C6H13NO2 (P1): calculated and measured properties

Volume
- experiment: 7.99 Å³/atom (140 K, diffraction)
- experiment: 8.07 Å³/atom (150 K, diffraction)
- experiment: 8.20 Å³/atom (150 K, diffraction)
- calculated, r2SCAN+rVV10: 7.62 Å³/atom